Simulation summary

compound, symmetry, system, functional, calculated smallest direct gap [eV], expt.
Ba2TiZrO6, P4/mmm, -, HSE06, 3.793, -
magnesite (MgCO3), -, -, HSE06, 7.636, -
KAl2TaO6, P4mm, -, HSEsol, 2.095, -
ordered Mg0.5Cd0.5SnO3, "R3, no. 146", "+1.5% equibiaxial strain in (10-10), other strain components zero", HSE06@PBE, 3.252, -
In3GaTe2Se2, C2, "-2.4% uniaxial strain along [001], other dimensions held", HSE06, 0.643, -
Sn2PtS2Se4, -, "2D sheet, +3.2% in-plane biaxial strain", GLLB-SC, 2.199, -
cubic Si3N4, -, "+1.5% equibiaxial strain in (001), other strain components zero", r2SCAN+D3(BJ), 3.822, "unstrained Si3N4 (cubic spinel, Fd-3m): band gap 4.8 eV (powder, soft X-ray absorption and emission spectroscopy)"
ZnSiN2, "P3m1, no. 156", -, PBE, 0.610, -
cubic CsPbCl3, -, -, HSE06+D3(BJ), 2.907, -
YNbO4, "P-4m2, no. 115", -, rSCAN, 2.524, YNbO4 (C2/c): optical gap 4.4 eV (luminescence excitation spectrum)
Na2Te, P63/mmc, at 0.5 GPa, r2SCAN+SOC, 1.662, -
ordered Hf0.25Zr0.75O2, "P-4m2, no. 115", -, PBE0@PBE, 6.860, -